DFT results

Calculations on a neutral palladium-site vacancy (site 2 of 5) in WPd$_{12}$In$_3$ in P4/mmm, No. 123 (32-atom cell, chemical potentials of the pure elements) with DFT-PBEsol yield a formation energy E$_f$ of 1.46 eV.

Calculations on neutral interstitial carbon in ordered Ge$_{0.5}$Si$_{3.5}$C in R3m, No. 160 (30-atom supercell) with rev-vdW-DF2 yield a mean density of states in a window of roughly ±0.4 eV centred on E$_F$ of 0.130 states/eV per atom.

With r2SCAN+rVV10, we obtain for CaYSeS (11-20) in R3m, No. 160 (9.9 Å slab) a work function φ of 2.39 eV.

With DFT-PBEsol, we obtain for a neutral germanium-site vacancy in hexagonal Rb$_2$GeF$_6$ in P6$_3$mc, No. 186 (36-atom cell, chemical potentials of the pure elements) (remark: doubtful: the cell, or its vacuum, may be too small for this result) a formation energy E$_f$ of 14.99 eV.

Calculations on Mn substituting for Ti (site 2 of 2) in Ti2Ir2Co2ZnGa in P-4m2 (1 in 8) with DFT-r2SCAN yield a cell parameter a of 4.225 Å, a lattice constant c of 5.965 Å, a mean dopant–neighbour distance over the 8 closest atoms of 2.566 Å and a change in average atomic volume of -0.579 %.

With HISS, we obtain for a sheet of GeI2 in R-3m (1 layer) a CBM depth below vacuum of 3.49 eV.

With PBEsol+SOC, we obtain for Mg substituting for Bi (5-fold site) in UBi2 in P4/nmm (25% Mg) (remark: not the ground state) a mean density of states in a window of roughly ±0.4 eV centred on E$_F$ of 2.133 states/eV per atom, a total spin magnetic moment of the cell of 4.809 Bohr magnetons, a largest local magnetic moment (spin contribution) of 2.196 Bohr magnetons and a max. abs. orbital moment on a single atom of 3.568 Bohr magnetons.

Calculations on a neutral gallium-site vacancy (next to 4 Ga, 2 Hf and 6 Ti) in HfTi$_5$Ga$_6$ in Immm, No. 71 (36-atom cell, chemical potentials of the pure elements) with DFT-r2SCAN yield a formation energy E$_f$ of 2.41 eV.

Calculations on Ag$_2$SnS$_2$Se in Cmc2$_1$, No. 36 with DFT-PBEsol (remark: doubtful: the gap is so narrow that the bands may be crossed or inverted) yield a theoretical E$_g$ of 0.02 eV.

Calculations on a 2D slab of BaBi$_2$F$_{12}$ in P-1, No. 2 (1L) with PBEsol+D3(BJ) yield a m$_e$* of 1.29 m_0.

With rVV10, we obtain for NbSnS$_2$Se$_2$ in P-3m1, No. 164 a mean density of states in a window of roughly ±0.4 eV centred on E$_F$ of 0.353 states/eV per atom.

Calculations on a neutral scandium-on-gallium antisite defect in Sc$_4$AgZnGa$_2$ in R-3m, No. 166 (32-atom cell, chemical potentials of the pure elements) with DFT (LDA) (remark: doubtful: it includes the strain energy of another functional's geometry) yield a formation energy E$_f$ of 2.19 eV.

Calculations on lutetium replacing strontium in Ruddlesden-Popper Sr$_2$TiO$_4$ (1 of 10 replaced) with TASK (remark: doubtful) yield a total spin magnetic moment of the cell of 0.111 Bohr magnetons and a largest local magnetic moment (spin contribution) of 0.024 Bohr magnetons.

Calculations on cadmium replacing aluminum in ordered In$_{0.5}$Al$_{0.5}$P$_{0.5}$As$_{0.5}$ in I2$_1$2$_1$2$_1$, No. 24 (1 of 8 replaced) with DFT-HSE06 (remark: doubtful: it includes the strain energy of another functional's geometry) yield a ΔE$_{sub}$ of 2.03 eV.

With MACE-MPA-0 (machine-learned potential), we obtain for CaNiAsN in P4/nmm, No. 129 (remark: without LO-TO splitting) a maximum zone-center phonon frequency (no LO-TO splitting) of 787 cm-1.

Calculations on the (110) surface of ZrRhAs in F-43m (8.5 Å film) with r2SCAN+rVV10 (remark: doubtful: it includes the strain energy of another functional's geometry) yield a surface energy γ of 2.02 J/m2.

Calculations on RbLiCuAs in P21/m with DFT-PBEsol (remark: doubtful) yield a hole conductivity effective mass (directional harmonic mean) of 0.267 m_0.

With DFT-PBEsol, we obtain for neutral boron in an interstitial position in α-CTa$_2$ in P-3m1, No. 164 (27-atom supercell) a mean density of states in a window of roughly ±0.4 eV centred on E$_F$ of 0.290 states/eV per atom.

With DFT-r2SCAN, we obtain for ordered In$_{0.75}$Ga$_{0.25}$P$_{0.25}$Sb$_{0.75}$ (11-20) in R3m, No. 160 (11.1 Å slab) an ionization potential of 4.86 eV.

With DFT-r2SCAN, we obtain for tellurium replacing arsenic (next to 3 Ga and 1 In) in InGa$_2$PAs$_2$ in Cm, No. 8 (1 of 12 replaced) a theoretical maximum gap around the Fermi energy of 0.772 eV and a theoretical HOMO-LUMO energy gap ΔE$_{HL}$ of 0.000 eV.

Calculations on Se substituting for Br in CsBeBr3 in R3m (1 in 27) with DFT-HSE06 (remark: doubtful: it relaxed to a cell whose proportions differ from the given one's by over 8%) yield a theoretical maximum gap around the Fermi energy of 2.865 eV, a theoretical HOMO-LUMO energy gap ΔE$_{HL}$ of 1.780 eV, a total spin magnetic moment of the cell of 1 Bohr magnetons and a largest local magnetic moment (spin contribution) of 0.407 Bohr magnetons.

Calculations on a (100) film of Ca2MgPt2 (about 9 Å thick, with Cd for the outermost Ca) with DFT-r2SCAN (remark: doubtful) yield a mean density of states in a window of roughly ±0.2 eV centred on E$_F$ of 0.377 states/eV per atom.

Experiment gives SmTaO4 (P2/c) a = 5.207, b = 5.554, c = 5.395 Å (X-ray diffraction, on the paper's own axes). Calculations on M′-type SmTaO$_4$ with DFT-PBEsol yield a cell parameter a of 5.182 Å, a cell length b of 5.515 Å and a lattice constant c of 5.354 Å.

Calculations on lead replacing bismuth in Sc$_4$C$_2$Bi in R-3m, No. 166 (1 of 4 replaced) with DFT-r2SCAN yield a mean density of states in a window of roughly ±0.4 eV centred on E$_F$ of 0.545 states/eV per atom.